DFT results

orthorhombic Ba$_{2}$Sb$_{2}$O$_{7}$ in Imma by DD-RSH-CAM with spin-orbit coupling -> computed E$_{g}$ 4.36 eV
rhombohedral AgCrSe$_{2}$ in R3m by r2SCAN+rVV10 -> computed E$_{g}$ 0.81 eV; vs expt.: band gap = 0.5 eV (ordered layered phase, single crystal, optical conductivity from reflectivity)
orthorhombic BaY$_{2}$MgO$_{5}$ in Immm by HSE06 -> computed E$_{g}$ 4.47 eV
triclinic Ag$_{8}$BiGa$_{7}$O$_{16}$ in P1 by r2SCANh -> computed E$_{g}$ 1.88 eV
hexagonal AuScO$_{2}$ in P6$_{3}$/mmc by DD-RSH-CAM with spin-orbit coupling -> computed E$_{g}$ 3.38 eV
orthorhombic Mg$_{2}$InAsN$_{4}$ in Pmn2$_{1}$ by G0W0 with spin-orbit coupling -> computed E$_{g}$ 3.29 eV
tetragonal Ta$_{2}$Ir in P4$_{2}$/mnm by r2SCAN -> computed E$_{g}$ 0.00 eV
monoclinic La$_{2}$TaN$_{3}$ in C2/c by r2SCAN -> computed E$_{g}$ 0.00 eV
tetragonal CaGaP in P4/nmm by r2SCAN -> computed E$_{g}$ 0.00 eV
cubic CdSc$_{2}$Te$_{4}$ in Fd$\bar{3}$m by r2SCAN+rVV10 -> computed E$_{g}$ 0.14 eV
rhombohedral LiGdTe$_{2}$ in R$\bar{3}$m by HSE06 -> computed E$_{g}$ 1.50 eV
CuHgInTe3 in Cm by HSE06 -> computed E$_{g}$ 0.49 eV
rhombohedral NdOF by HSE06 (remark: 4f levels left out) -> computed E$_{g}$ 6.03 eV
triclinic Be$_{35}$NbO$_{36}$ in P1 by r2SCAN -> computed E$_{g}$ 1.06 eV
Ruddlesden-Popper Sr2ZrO4 in I4/mmm by HSE06 -> computed E$_{g}$ 4.74 eV
orthorhombic SrLaGaO$_{4}$ in P2$_{1}$2$_{1}$2$_{1}$ by DD-RSH-CAM with spin-orbit coupling -> computed E$_{g}$ 6.76 eV
orthorhombic NiPt$_{3}$O$_{6}$ in Cmmm by r2SCAN+U -> computed E$_{g}$ 0.48 eV
tetragonal Bi$_{2}$OTe$_{2}$ in P4/nmm by HSE06+D3 -> computed E$_{g}$ 0.83 eV
monoclinic SrCaLaNbO$_{6}$ in Pc by G0W0 with spin-orbit coupling -> computed E$_{g}$ 5.77 eV
rhombohedral Mg$_{2}$ZnWO$_{6}$ in R3 by HSE06 -> computed E$_{g}$ 4.65 eV
SrPt2O4 in I41/a by r2SCAN -> computed E$_{g}$ 0.00 eV
Pd15 Se32 Tc1 in P1̄ by HSE06 -> computed E$_{g}$ 0.00 eV
orthorhombic Ag$_{3}$PSe$_{4}$ in Pmn2$_{1}$ by HSE06 -> computed E$_{g}$ 1.31 eV
monoclinic PdSO$_{3}$ in P2$_{1}$/m by DD-r2SCANH with spin-orbit coupling -> computed E$_{g}$ 2.93 eV
Ag16BeAl8B7S31F in P1, no spin by B3LYP -> computed E$_{g}$ 3.25 eV
orthorhombic LaYTe$_{3}$ in Pnma by HSE06 -> computed E$_{g}$ 0.65 eV
cubic double perovskite Sr$_{2}$AlSbO$_{6}$ by HSE06 -> computed E$_{g}$ 4.10 eV
monoclinic MoAg$_{8}$Ge$_{7}$Si$_{8}$P$_{24}$ in Cm by r2SCAN -> computed E$_{g}$ 0.00 eV
LaAg2Al3 in P6/mmm by r2SCAN -> computed E$_{g}$ 0.00 eV
CuAu-I GaAlAs$_{2}$ by G0W0 with spin-orbit coupling -> computed E$_{g}$ 2.02 eV
cubic Nd$_{2}$Sn$_{2}$O$_{7}$ in Fd$\bar{3}$m by HSE06 (remark: 4f levels left out) -> computed E$_{g}$ 4.45 eV; vs expt.: band gap = 3.5 eV (pyrochlore)
rhombohedral CdGa$_{4}$As$_{4}$Se in R3m by DD-r2SCANH with spin-orbit coupling -> computed E$_{g}$ 1.05 eV